DFT results

Within HSEsol, PtPdSe$_{4}$ [P2$_{1}$/c, monoclinic] ([001] axis strained uniaxially by -2%) is found to have a calculated band gap of 1.0 eV.

Within MACE-MPA-0+D3(BJ) (machine-learned potential), 1T-hafnium(IV) selenide (under biaxial strain of +3% in the (0001) plane) is found to have a lowest optical phonon at the zone centre (negative if imaginary) of 108.7 cm⁻¹.

Fe$_{2}$Pt$_{3}$Co$_{3}$ [P4mm, tetragonal] (+2.4% biaxial strain in (001), no Poisson relaxation) was studied in PBEsol, where its density of states within about 0.2 eV of the Fermi level equals 0.872 states/eV per atom, its spin polarisation near the Fermi level equals -47.82 %, its largest spin moment on one atom equals 2.961 μB and its mean in-plane stress, positive in tension equals 11.26 GPa.

K$_{5}$AgSe$_{3}$ [P$\bar{6}$2m, hexagonal] was studied in LDA (remark: doubtful: it includes the strain energy of another functional's geometry), where its energy of formation equals -0.8 eV per atom.

orthorhombic platinum monogermanide ([001], [100] shear strain component = +1.2%) was studied in PBE, where its mean distance to the nearest neighbour equals 2.510 Å, its shortest distance from Pt to its first shell of neighbours equals 2.499 Å and its longest distance from Pt to its first shell of neighbours equals 3.033 Å.

LaHfFe$_{4}$Si$_{4}$ [C2/m, monoclinic] was studied in PBE, where its energy of formation equals -0.6 eV per atom.

BaAuInAs$_{2}$ [P3m1, trigonal] was studied in PBEsol, where its energy of formation equals -0.6 eV per atom.

Within PET-OMat-S (machine-learned potential), AgLiCaS$_{2}$ [I$\bar{4}$m2, tetragonal] is found to have a lowest optical phonon at the zone centre (negative if imaginary) of -87.20 cm⁻¹.

ordered Mg$_{0.5}$Zn$_{0.5}$O [C2/c, monoclinic] was studied in r2SCANh (remark: doubtful: it includes the strain energy of another functional's geometry), where its energy relative to the C2/m order equals 0.002 meV/atom.

Within r2SCAN, RbLiTa$_{2}$O$_{6}$ [P4/mmm, tetragonal] is found to have a volume of 13 Å³ per atom.

WMoS2Se2 [P-6m2] (+1% uniaxial strain along [1-100]) was studied in GFN1-xTB (tight binding), where its calculated smallest direct gap equals 1.358 eV. Experimentally, WMoS2Se2 (alloy, P63/mmc) has an optical gap of 1.74 eV (nanostructure, UV-Vis absorbance).

zinc telluride [F$\bar{4}$3m, cubic] was studied in PBE, where its bulk modulus equals 43 GPa. Experimentally, it has a bulk modulus of 51 GPa (cubic ZnS type, mean cation polyhedral modulus, equals crystal's by symmetry).